Calculated properties

| Formula | Space group | Case | Functional | Remark | Result | measured |
|---|---|---|---|---|---|---|
| zinc-blende beryllium monoxide | - | - | r²SCAN | - | calculated energy gap 7.79 eV | BeO (P63mc): band gap 10.5 eV |
| Co3Fe13 | P4/mmm | neutral V_Co center (site 3 of 3), Co-rich limit, 32-atom supercell | r²SCAN+rVV10 | doubtful: it includes the strain energy of another functional's geometry | formation energy E_f 2.70 eV | - |
| Sc3Se2S | Immm | (100) surface, 7.5 Å film | HSE | - | calculated energy gap 0.00 eV | - |
| Hg2AgBSe4(100) surface | I-4 | 14.4-Å-thick slab | HSE | - | calculated energy gap 0.90 eV | - |
| YInSe3 | R3m | sheet, 1 layer | HSE06+D3(BJ) | doubtful | conduction band minimum below the vacuum level 4.19 eV | - |
| L12 Cu3Au(311) surface | Pm-3m | 4.5-Å-thick slab | EAM (force field) | - | γ_surf 1.52 J/m² | - |
| BNT (NaBiTi2O6) | R3 | neutral Bi_Na center, 40-atom simulation cell | r²SCAN | - | avg. 1NN radial relaxation around the defect (+ outward, − inward) -0.058 Å; maximum displacement of a host atom from its unrelaxed position 0.116 Å | - |
| CuK2O2 | I4/mmm | - | LDA | - | magnetic moment 0.20 μB/atom | - |
| wolframite-type gallium orthotantalate | - | - | HSE | - | calculated energy gap 5.20 eV | band gap 4.61 eV (powder, diffuse reflectance) |
| FePd2Ni6 | C2/m | (010) surface, 3.6 Å film | r²SCAN | - | γ_surf 2.22 J/m² | - |
| Ir6ScYB | F-43m | - | PBEsol+SOC | - | calculated energy gap 0.00 eV | - |
| Hf2TiSe6 | P-31m | sheet, 2 layers | r²SCAN+D3(BJ) | - | calculated energy gap 0.40 eV | - |
| Rb2PdSSe | Imm2 | (100) surface, 7.4 Å film | mBEEF | doubtful: it includes the strain energy of another functional's geometry | γ_surf 0.64 J/m² | - |
| Sn2CaK2S4 | C2/m | neutral V_S center (5-fold site), 27-atom simulation cell | LDA | - | calculated widest gap in the density of states around E_F 0.966 eV; calculated energy of the lowest unoccupied state relative to the highest occupied state 0.966 eV | - |
| MnCr4AgSe8 | I-4m2 | Sb_Se center (next to 3 Cr and 1 Mn), substituted fraction x = 1/16 | WC | - | electronic density of states near the Fermi level (within about 0.4 eV) 0.290 states/eV per atom; spin polarisation of the electronic states near the Fermi level 69.12 %; net magnetic moment of the simulation cell (spin only) 31.01 Bohr magnetons; maximum spin magnetic moment on a single atom 4.391 Bohr magnetons | - |
| Na2InGaSe4 | I-4 | (100) surface, 16.8 Å film | GGA-PBEsol | - | conduction band minimum below the vacuum level 4.33 eV | - |
| ordered In0.5Al0.5S | C2/m | - | SevenNet-0 (machine-learned potential) | - | frequency of the lowest Γ-point optical mode (negative values denote imaginary frequencies) 40.14 1/cm | - |
| PdCo5(10-10) surface | P-3m1 | 8.8-Å-thick slab | LDA | - | electronic density of states near the Fermi level (within about 0.2 eV) 1.217 states/eV per atom; spin polarisation of the electronic states near the Fermi level -73.12 %; maximum spin magnetic moment on a single atom 1.932 Bohr magnetons | - |
| Pd4MgSr2Sb3 | P-4m2 | - | LDA | - | electronic density of states near the Fermi level (within about 0.4 eV) 0.429 states/eV per atom | - |
| Sc2Sr2O5(010) surface | C2/m | 8.2-Å-thick slab | BLYP | doubtful: it includes the strain energy of another functional's geometry | γ_surf 0.92 J/m² | - |
| NiMoNb3Ti | I4/mmm | - | GGA-PBEsol | - | volume 15.7 Å³ per atom | - |
| tetradymite-type Bi2Te2Se | - | Sb_Bi center, substituted fraction x = 1/14 | rVV10 | - | substitution energy E_sub 0.29 eV | - |
| Sn2Pb4Se5Te | P3m1 | In_Pb center (site 1 of 4), substituted fraction x = 1/12 | HSE | doubtful | net magnetic moment of the simulation cell (spin only) 0.500 Bohr magnetons; maximum spin magnetic moment on a single atom 0.090 Bohr magnetons | - |
| InAg2Se2S(010) surface | Cc | 18.7-Å-thick slab | r²SCAN | - | average nearest-neighbor distance 2.503 Å; height difference between the highest and lowest nuclei in the film 17.46 Å; shortest interatomic contact 2.425 Å | - |